According to r²SCAN-L, GaPtW₄S₈ [F4̄3m, no. 216] (remark: doubtful: the average over energy may be far from the value at the Fermi level itself, and can even change the other way) has a DOS within ~0.4 eV of E_F of 0.451 states/eV per atom.
According to PET-OMAD-S (machine-learned potential), Cu₆CaGe₂ [P4/mmm, no. 123] has a second-order elastic constant C44 of 54.01 GPa, a Poisson's ratio (Voigt–Reuss–Hill average) of 0.334, an aggregate compressional wave velocity V_P of 4.520 km/s, a transverse sound velocity v_t of the polycrystalline aggregate of 2.258 km/s and a Debye temperature from elastic constants of 309.5 K.
At the HSE06 hybrid DFT level, CaLaRu4Ge4 [P4/mmm] shows a formation enthalpy of -0.72 eV per atom.
According to r2SCAN meta-GGA, LaPdSi2 [Cmcm] has a unit-cell edge length a of 4.350 angstrom, a unit-cell parameter b of 17.09 angstrom, a c-axis length of 4.240 angstrom, a mass density of 6.354 g cm⁻³, an average nearest-neighbor distance of 2.644 angstrom and a shortest Si nearest-neighbour distance of 2.440 angstrom.
At the HSE06+D3 level, C₁₃H₁₀N₄O₅ [C2, no. 5] (ε_biax = +3% in the (010) plane) shows a unit-cell edge length a of 21.41 angstrom, a unit-cell parameter b of 4.598 angstrom, a c-axis length of 6.924 angstrom, a mass density of 1.531 g cm⁻³, an average nearest-neighbor distance of 1.148 angstrom and a shortest C nearest-neighbour distance of 1.080 angstrom. As measured, C13H10N4O5 (C2) has a = 20.95, b = 4.712, c = 6.715 Å (single crystal, single-crystal X-ray diffraction, on the paper's own axes).
According to WC, Ba₅P₂OSe [P4/mmm, no. 123] has a directional harmonic mean hole mass ⟨1/m_h*⟩⁻¹ of 0.287 m0.
According to HSE06 hybrid DFT, Cs2NaScCl6 double perovskite [Fm-3m] has a cell volume per atom of 29.8 Å3/atom.
At the r2SCAN meta-GGA level, Ga₂In₂NAs₃ [P3m1, no. 156] shows a formation enthalpy of -0.08 eV per atom.